First-principles data

Al4GeO8 (C2/m)
functional: r2SCAN meta-GGA
hole mass (harmonic mean over directions): 4.421 m_e

MoNb (R-3m)
functional: PBE+D2
density of states within about 0.2 eV of the Fermi level: 0.850 states/eV per atom
mean Fermi velocity: 5.965 10⁵ m/s
energy relative to the P2/m structure: 345.9 meV/atom

PtSnZr2Se8, 2D sheet
functional: DFT (PBE)
electron affinity: 5.18 eV

Cr2Mo3B (P4132)
functional: DFT (PBE)
net moment: 0.00 μB/atom

SnGeSi2O8 (Cmm2)
functional: GW (G0W0@PBE)
calculated smallest direct gap: 4.703 eV

SbScSeTe2, sheet
functional: DFT (PBEsol)
remark: doubtful
electron affinity: 3.51 eV

BaHfAsBi (R3m)
functional: SCAN
density of states within about 0.2 eV of the Fermi level: 0.249 states/eV per atom
mean Fermi velocity: 5.800 10⁵ m/s

ordered CsCl0.5Br0.5 (C2/m), (001) plane strained biaxially by -0.8%
functional: PET-OMat-S (machine-learned potential)
energy relative to the unstrained cell: 0.389 meV/atom
mean in-plane stress, positive in tension: -0.166 GPa

Al6Se5S, 2D sheet, biaxial in-plane strain ε = +1%
functional: DFT-LDA
electron affinity: 3.99 eV

ordered TiSi0.875Ge0.125 (P2/m)
functional: DFT (PBE)
energy of formation: -0.51 eV/atom

Ru2Cu3 (R-3m)
functional: SevenNet-l3i5 (machine-learned potential)
bulk modulus: 174 GPa

SnZrHf2Se8, 2D sheet
functional: HSE06 hybrid DFT
remark: doubtful: the step to a band edge, which was taken from another method's bands, may not hold here
work function: 6.21 eV

HgCd5S2Se4 (P3m1)
functional: Stillinger-Weber (force field)
remark: without LO-TO splitting
top optical phonon: 366 cm-1

Al2NiRu (P4/mmm), (001)-plane biaxial strain: +1.6%, cell clamped out of plane
functional: DFT (PBE)
density of states within about 0.2 eV of the Fermi level: 0.350 states/eV per atom
mean Fermi velocity: 5.295 10⁵ m/s
energy relative to the unstrained cell: 7.732 meV/atom
mean in-plane stress, positive in tension: 6.014 GPa

TaAl2SbO8 (P2)
functional: r2SCAN meta-GGA
density: 6.705 g/cm³
mean distance to the nearest neighbour: 1.897 Å
lattice constant a: 4.519 Å
lattice constant b: 5.436 Å
lattice constant c: 4.887 Å
β of the conventional cell: 91.50 °

PdCoSi2 (Pmm2), using the CoNiSi2 cell parameters
functional: DFT (PBE)
net moment: 0.07 μB/atom

Ni3TaGeSi3 (Pm)
functional: DFT (PBEsol)
volume: 13.2 Å³/atom

cubic PbCsBr3 (Pm-3m)
functional: DFT (PBE)
volume: 43.3 Å³/atom
experiment: volume 40.45 Å³/atom (diffraction)

Cu6Cr2O8BrCl (P4mm)
functional: PET-OMat-S (machine-learned potential)
remark: without LO-TO splitting
top optical phonon: 586 cm-1

Cd5PbSeTe5 (P3m1)
functional: HSE06@PBE
calculated band gap: 1.07 eV

Al2Ta3Ti3C4 (P-3m1)
functional: DFT-LDA
remark: doubtful: it includes the strain energy of another functional's geometry
energy of formation: -0.78 eV/atom

CoVHf2 (P4/mmm)
functional: DFT (PBE)
density of states within about 0.2 eV of the Fermi level: 1.113 states/eV per atom
mean Fermi velocity: 2.984 10⁵ m/s

ZnB4Sn (Pmmm)
functional: DFT-LDA
calculated band gap: 0.00 eV

Sn4C3Ge (P63mc)
functional: DFT (PBEsol)
density of states within about 0.4 eV of the Fermi level: 0.187 states/eV per atom

Cd3Pd (Pm-3m), using the ZrCd3 cell parameters
functional: r2SCAN meta-GGA
density of states within about 0.2 eV of the Fermi level: 0.317 states/eV per atom
mean Fermi velocity: 12.24 10⁵ m/s

FeCoNi2 (R3m)
functional: DFT (PBEsol)
lattice constant a: 3.937 Å
lattice constant c: 19.24 Å
density: 8.954 g/cm³
mean distance to the nearest neighbour: 2.362 Å
shortest distance from Co to its first shell of neighbours: 2.304 Å
longest distance from Co to its first shell of neighbours: 2.804 Å

LuH3O3 (P63), +3% biaxial strain in the (11-20) plane, other dimensions held
functional: DFT (PBEsol)
mean distance to the nearest neighbour: 1.178 Å

SiNb2N3 (P-3m1)
functional: DFT (PBEsol)
remark: doubtful: the k-mesh, or the interpolation on it, may be too coarse
density of states within about 0.2 eV of the Fermi level: 0.416 states/eV per atom

WMoYCsO8 (P3m1)
functional: DFT (PBE)
remark: without LO-TO splitting
top optical phonon: 965 cm-1

Bi6TeSe5 (P3m1)
functional: r2SCAN+D3(BJ)
remark: doubtful: it includes the strain energy of another functional's geometry
energy of formation: -0.33 eV/atom

BiSbO4 (Cmmm), under 8 GPa
functional: SevenNet-l3i5+D3(BJ) (machine-learned potential)
remark: without LO-TO splitting
top optical phonon: 730 cm-1
experiment: BiSbO4 (C2/c) at ambient pressure: highest zone-centre phonon 783 cm⁻¹ (powder, Raman)

ordered Hf0.25Zr0.75O2 (Amm2)
functional: DFT (PBE)
remark: doubtful: it includes the strain energy of another functional's geometry
energy of formation: -3.55 eV/atom